Simulation summary

rutile hafnium oxide was studied in GGA-PBEsol, where its volume equals 12 Å³/atom. As measured, HfO2 (P21/c) has a volume of 11.53 Å³/atom (diffraction).

BaPbTi2O6 (space group Pm, monoclinic) (-0.5% isotropic strain within the (001) plane) was studied in GGA-PBE, where its hole mass (harmonic mean over directions) equals 0.608 m_e.

Within GGA-PBE, LiMgPt4 (space group P-6) is found to have a volume of 15 Å³/atom.

BaYMn2O5 (space group P4/mmm, tetragonal) (ε_[001] = +2.4%, uniaxial) was studied in RPBE (remark: not the ground state), where its net magnetic moment equals 0.9 μB/atom. When unstrained BaYMn2O5 (P4/nmm) is measured, the saturation moment per atom is 0.1056 μB (powder, magnetization).

BaSrTi2O6 (space group Pmm2) was studied in HSE, where its computed band gap equals 3.3 eV. When Ba0.5Sr0.5TiO3 (alloy, Pm-3m) is measured, the optical gap is 3.2 eV (film, spin-coated at 8000 rpm on Si(100), annealed 850 C, reflectance Tauc plot).

Within MACE-MPA-0 (machine-learned potential), BaSrSn2Se6 (space group Imm2, orthorhombic) is found to have a volume of 30 Å³/atom.

Within RPBE, La3Ga2Al2Cl (space group Cm, monoclinic) (+1.6% [010] uniaxial strain, lateral dimensions fixed) is found to have a density of states within about 0.4 eV of the Fermi level of 0.421 states/eV per atom.

Within revPBE+D3(BJ), ordered Ga0.5Al0.5N (space group P3m1, trigonal) ((0001)-plane biaxial strain: +3%, cell clamped out of plane) is found to have a hole mass (harmonic mean over directions) of 0.597 m_e.

Al3GaO6 (space group R-3) (+2% biaxial strain in the (0001) plane) was studied in GGA-PBEsol, where its energy relative to the unstrained cell equals 10.99 meV/atom and its mean in-plane stress, positive in tension equals 10.03 GPa.

Within GGA-PBE, YScIn2O6 (space group P-3m1, trigonal) is found to have a volume of 14 Å³/atom.

Within PET-OMat-S (machine-learned potential), MoTi2Al (space group Fm-3m, cubic) is found to have a volume of 16 Å³/atom.

Within GGA-PBEsol, 4H-silicon carbide ((0001)-plane biaxial strain: +2.4%, cell clamped out of plane) is found to have an energy relative to the unstrained cell of 21.02 meV/atom and a mean in-plane stress, positive in tension of 13.18 GPa.

ordered GaSe0.75S0.25 (space group P3m1, trigonal) was studied in PBE+D3(BJ), where its volume equals 24 Å³/atom.

Within GGA-PBEsol, GaGe (space group P63mc, hexagonal) is found to have a density of states within about 0.2 eV of the Fermi level of 0.382 states/eV per atom.

Within GGA-PBEsol, GeTeSe4 (space group Cmmm, orthorhombic) (pressure: 3 GPa) is found to have a density of 5.707 g/cm³ and a change in volume of -4.952 %.

Within GFN1-xTB (tight binding), Sn3Si5 (space group P-43m) is found to have a lowest optical phonon at the zone centre (negative if imaginary) of 28.91 cm⁻¹.

Within GGA-PBEsol, Ba4Ta2O9 (space group P63/m, hexagonal) (-2.4% isotropic strain within the (0001) plane) is found to have a volume of 17 Å³/atom. As measured, unstrained Ba4Ta2O9 (P63/m) has a volume of 17.83 Å³/atom (diffraction).

Within GGA-PBE, Ni3Ag3Al2 (space group Pmm2, orthorhombic) (+2% isotropic strain within the (001) plane) is found to have a longest distance from Ni to its first shell of neighbours of 3.029 Å and a strain normal to the (001) plane of -2.280 %.

Within PET-OMat-S (machine-learned potential), TiTa6 (space group R-3, rhombohedral) (+0.75% isotropic strain within the (0001) plane) is found to have a volume of 18 Å³/atom.

BaSrTi2Se6 (space group P4/mmm) was studied in SevenNet-l3i5 (machine-learned potential), where its lowest optical phonon at the zone centre (negative if imaginary) equals -85.01 cm⁻¹.

Within GGA-PBEsol, SnPN3 (space group Amm2, orthorhombic) (keeping the TiPN3 lattice) is found to have a mean distance to the nearest neighbour of 1.680 Å and a mean distance from the Sn site to its 5 nearest neighbours of 2.010 Å.

GeSSe (space group P3m1, trigonal) was studied in PBE+D3(BJ) (remark: without LO-TO splitting), where its highest zone-center phonon frequency equals 351 cm-1.

ordered PbSe0.5Te0.5 (space group P3m1, trigonal) was studied in LDA, where its formation energy equals -0.2 eV/atom.

Within PBE0@PBE, AlSb (aluminum antimonide) (space group F-43m, cubic) ((001)-plane biaxial strain: +1.6%, cell clamped out of plane) is found to have a computed band gap of 2.3 eV. Experimentally, unstrained AlSb (zincblende, F-43m) has a band gap of 1.58 eV (300 K).

Within CHGNet 0.3.0 (machine-learned potential), BaZnOS (barium zinc oxysulfide) (space group Cmcm, orthorhombic) (+2.4% isotropic strain within the (100) plane) is found to have an energy relative to the unstrained cell of 4.783 meV/atom and a mean in-plane stress, positive in tension of 1.530 GPa.

rorisite (CaFCl) (space group P4/nmm, tetragonal) was studied in GW (G0W0 from PBEsol), where its computed smallest direct gap equals 8.905 eV.

GaSc3O6 (space group R3, rhombohedral) was studied in GW (G0W0 from PBE), where its computed band gap equals 6.5 eV.

Within GGA-PBEsol, ordered Ga0.625Al0.375N (space group Cm, monoclinic) (ε_[001] = -0.75%, uniaxial) is found to have a lattice constant a of 11.59 Å, a lattice constant b of 3.164 Å, a lattice constant c of 10.84 Å, a density of 5.119 g/cm³, a mean distance to the nearest neighbour of 1.908 Å and a shortest distance from N to its first shell of neighbours of 1.886 Å.

Within GLLB-SC, Na2H2SbCl (space group Pm) (at 4 GPa) is found to have a computed smallest direct gap of 1.646 eV.

Within CHGNet 0.3.0 (machine-learned potential), cubic CsPbBr3 (space group Pm-3m) (+2% uniaxial strain along [110], other dimensions held) is found to have an energy relative to the unstrained cell of 1.097 meV/atom and a uniaxial stress, positive in tension of 0.389 GPa.

Within GGA-PBEsol, Fe2PtPd2Ni3 (space group Pmm2, orthorhombic) is found to have a density of states within about 0.2 eV of the Fermi level of 0.836 states/eV per atom, a spin polarisation near the Fermi level of -59.72 % and a largest spin moment on one atom of 3.100 μB.

Ta3V8W (space group R3m, rhombohedral) (+1.2% isotropic strain within the (0001) plane) was studied in GGA-PBE, where its volume equals 15 Å³/atom.